Calculated properties

Crystal; Symmetry; Case; Functional; Result; experiment
Ge2SSe; Pmn21; +2.4% biaxial strain in the (010) plane; rev-vdW-DF2; calculated smallest direct gap 1.127 eV; unstrained Ge2SSe (alloy, Pnma): smallest direct gap = 1.38 eV (polarised absorption and photoreflectance)
triclinic NaMnO2 (sodium manganese dioxide); #2; (001) biaxial strain, ε = -2.4%; PBEsol; "lattice constant a 2.762 Å; lattice constant b 3.106 Å; lattice constant c 5.590 Å; density 4.403 g/cm³; mean distance to the nearest neighbour 2.001 Å; shortest distance from Na to its first shell of neighbours 2.327 Å"; unstrained NaMnO2 (β, Pmmn): density = 4.2 g/cm³